DFT results

At the rev-vdW-DF2 level, monoclinic H3 I1 N1 Na1 (Cc) shows a cell volume per atom of 20.4 Å^3/atom. According to DFT-r2SCAN, orthorhombic Fe1 Si1 Zr1 (Pnma) has a cell volume per atom of 15.4 Å^3/atom. At the DFT-r2SCAN level, tetragonal Pa1 Pt2 (I4/mmm) shows a cell volume per atom of 19.7 Å^3/atom. At the DFT-r2SCAN level, hexagonal Hg3 Th1 (P6₃/mmc) shows a cell volume per atom of 24.9 Å^3/atom. In the lab, Hg3 Th1 (P63/mmc) shows a volume of 23.94 Å³/atom (diffraction). At the r2SCAN+rVV10 level, tetragonal Ag1 Ga1 Ge1 Se4 (I-4) shows a cell volume per atom of 24.8 Å^3/atom. According to r2SCAN+rVV10, La2O2(SO4) (C2/c) has a cell volume per atom of 13.6 Å^3/atom. According to DFT-r2SCAN, trigonal Al2 Ir1 Rh2 Zn1 (P-3m1) has a cell volume per atom of 13.3 Å^3/atom. According to DFT-r2SCAN, orthorhombic Cd2 Pd1 (Pnma) has a cell volume per atom of 18.2 Å^3/atom.